Computed values

| crystal | space group | system | theory | remark | volume per atom [Å3/atom] | measured |
|---|---|---|---|---|---|---|
| Ga3Al3NAs5 | Pm | -1.2% uniaxial strain along [001] | PET-MAD-S 1.6 (machine-learned potential) | - | 20.2 | - |
| wurtzite InN | P63mc | +1.5% biaxial strain in the (0001) plane | GFN1-xTB (tight binding) | - | 17.7 | unstrained InN (P63mc): volume 15.39 Å³/atom (diffraction) |
| metacinnabar (mercury sulfide) | - | - | Stillinger-Weber (force field) | - | 25.1 | volume 25.05 Å³/atom (diffraction) |
| MoTi2CN2 | Imm2 | - | PET-MAD-S 1.6 (machine-learned potential) | - | 9.9 | - |
| CuFeSe2 | P-42m | - | DFT-PBEsol | not the ground state | 18.4 | CuFeSe2 (P-42c): volume 21.12 Å³/atom (diffraction) |
| GeSi2N4 | Cc | - | DFT-PBE | - | 10.3 | - |
| TmMn4B4 | P42/n | - | DFT-PBE | - | 10.6 | - |
| Er2Co7B3 | P6/mmm | - | DFT-PBE | - | 11.5 | - |
| TaSi7C8 | P3m1 | - | DFT-PBE | - | 11.0 | - |
| anatase-type zirconia | - | - | SCAN | - | 14.3 | ZrO2 (P21/c): volume 11.88 Å³/atom (diffraction) |
| Ni3Au2Cd3 | Pmmm | +1.6% biaxial strain in the (001) plane | DFT-r2SCAN | - | 15.7 | - |
| CoBa2B6O12 | R-3 | - | DFT-PBEsol | - | 11.2 | volume 11.51 Å³/atom (diffraction) |